EV93 predicts that cesium silver iron chloride in Fm-3m (remark: not the ground state) has a highest spin magnetic moment among all atomic sites of 3.907 μ_B. Experiment gives it an ordered moment of 3.5 μB (for Fe, 1.5 K, neutron powder diffraction).
LDA gives a 2D form of PVS4 in C2/m (2-layer slab) (remark: doubtful) a vacuum work function of 5.3 eV.
OFR2 predicts that Zr3Co in Cmcm (remark: doubtful: it includes the strain energy of another functional's geometry) has an enthalpy of formation of -0.2 eV per atom.
PBEsol predicts that In8Se3S in Cm has a polycrystalline P-wave velocity of 3.166 km s⁻¹, a polycrystalline transverse sound velocity of 1.713 km s⁻¹ and a Debye temperature from elastic constants of 193.6 K.
MACE-MPA-0 (machine-learned potential) predicts that CaPbSn2S4 in Imma has a V/N of 26 Å³/atom.
r2SCAN predicts that the (11-20) surface plane of In2Ga2STe3 in R3m (8.3 Å slab) has a vacuum work function of 4.5 eV.
PET-OMat-S+D3(BJ) (machine-learned potential) predicts that CaMgF4 in I4_1md has a shear modulus (VRH average) of 22.92 GPa, a VRH Young's modulus of 62.63 GPa, an energy of mixing ΔE_mix (reference states: MgF2 and CaF2, both in space group P42/mnm) of 33.67 meV/atom, a Poisson's ratio (Hill) of 0.366, a polycrystalline P-wave velocity of 6.140 km s⁻¹ and a polycrystalline transverse sound velocity of 2.824 km s⁻¹.
PET-OMat-S (machine-learned potential) predicts that a neutral In antisite on the Ga site in InGa2AlAs4 in C2/m (32 atoms per supercell, pure elements as reference) has a defect formation energy of 0.1 eV.
r2SCAN gives the (010) surface of Co7Ga3 in C2/m (4.0 Å film) an average nearest-neighbor distance of 2.410 angstrom, a distance between the top and bottom atomic planes of the slab of 2.640 angstrom and a closest atom–atom distance of 2.356 angstrom.
PBEsol gives Ca3Mg4Y2 in P-3m1 a V/N of 30 Å³/atom.
PET-OMat-S (machine-learned potential) predicts that the (010) surface plane of BaCu2Ga5 in Immm (10.6 Å slab) has a surface energy of 0.8 J m-2.
DSH gives substitutional P on the O site in paratellurite (tellurium dioxide) (3.12% P doping) (remark: doubtful) a calculated largest energy gap near the Fermi level of 2.092 eV. Experimentally, undoped TeO2 (P41212) has a band gap of 3.58 eV (powder, 295 K, diffuse reflectance).
r2SCAN predicts that the (110) surface plane of Co3Al2Si in P4/mmm (7.9 Å slab) has an average nearest-neighbor distance of 2.359 angstrom, a distance between the top and bottom atomic planes of the slab of 6.126 angstrom and a closest atom–atom distance of 2.246 angstrom.
MACE-MPA-0 (machine-learned potential) predicts that substitutional Ta on the In site in indium antimonide-I (1 out of 16) has a ΔE_sub of 2.3 eV.
MS-B86bl predicts that the (10-10) surface plane of hafnium nitride in P6_3/mmc (10.8 Å slab) has a vacuum work function of 3.7 eV. When HfN (Fm-3m) is measured, the work function is 3.7 eV.
HSE06 gives the (010) surface plane of double perovskite Ca2CoTeO6 (5.6 Å slab) a total magnetic moment per atom of 0.3 Bohr magnetons per atom.
HSE06+D3(BJ) predicts that the (100) surface of InGaSSe in Pmn21 (3.9 Å film) has a calculated band gap of 1.8 eV.
OFR2 predicts that the (100) surface plane of Y2InSn2 in P4/mbm (15.4 Å slab) (remark: doubtful: it includes the strain energy of another functional's geometry) has a surface energy of 0.8 J m-2.
HSE06 predicts that a neutral Ba-on-Sr antisite in BaSrBiAt in R3m (28-atom cell) has a calculated largest energy gap near the Fermi level of 1.445 eV and a calculated ε(lowest unoccupied) − ε(highest occupied) of 1.445 eV.
r2SCAN predicts that substitutional Si on the C site in eitelite Na2MgC2O6 (1 out of 8) (remark: doubtful) has a ΔE_sub of -2.4 eV.
WC predicts that the (101) surface of Lu2MoO6 in I-42m (7.7 Å film) has a CBM depth below vacuum of 3.0 eV.
r2SCAN predicts that a neutral vacant Si site in AuCu4Si in C2/m (24 atoms per supercell, pure elements as reference) (remark: doubtful) has a defect formation energy of 0.2 eV.
LDA gives Ba2SrIrO6 in C2/m a DOS within ~0.4 eV of EF of 0.543 states/eV per atom, a near-EF spin polarization of 11.48 % and a highest spin magnetic moment among all atomic sites of 0.913 μ_B.
r2SCAN gives Na substituting for Sn in Ruddlesden-Popper Ba2SnO4 in I4/mmm (1 in 5) an a of 4.193 angstrom, a unit-cell parameter c of 13.32 angstrom, an average nearest-neighbor distance at the 6-coordinate dopant site of 2.248 angstrom and a relative change in volume per atom of 1.692 %.
SevenNet-l3i5 (machine-learned potential) predicts that Mg2Zn6SeSTe6 in Cm has an enthalpy of formation of -0.7 eV per atom.
r2SCAN predicts that substitutional Ga on the Al site in Al2MnWO8 in Cmmm (1 out of 4) has an a of 6.238 angstrom, a unit-cell parameter b of 6.513 angstrom, a unit-cell parameter c of 5.756 angstrom, an average nearest-neighbor distance at the 6-coordinate dopant site of 1.965 angstrom and a relative change in volume per atom of 1.484 %.
SevenNet-l3i5 (machine-learned potential) gives Ag substituting for Zn in SrPtCuZn in R3m (1 in 8) a ΔE_sub of 0.8 eV.
r²SCAN+rVV10 gives substitutional Al on the Si site (next to 6 Cr and 4 Si) in Cr3Si4 in I4/mmm (1 out of 20) a DOS within ~0.4 eV of EF of 0.341 states/eV per atom.
SG4 gives the (0001) surface plane of Nb2W4Mo3 in P-3m1 (8.2 Å slab) a surface energy of 3.5 J m-2.
SevenNet-l3i5+D3(BJ) (machine-learned potential) predicts that TiP2O6F2 in P-3 has a lowest ω_opt(Γ) (< 0 if imaginary) of 72.12 1/cm.
PBEsol predicts that the (110) surface plane of Ga2Si2O7 in C2/m (14.5 Å slab) has a calculated smallest valence-to-conduction band gap at the same k-point of 3.126 eV.
r2SCAN predicts that a neutral vacant C site (site 1 of 2) in TiTaC in R3m (24 atoms per supercell, pure elements as reference) has a defect formation energy of 2.8 eV.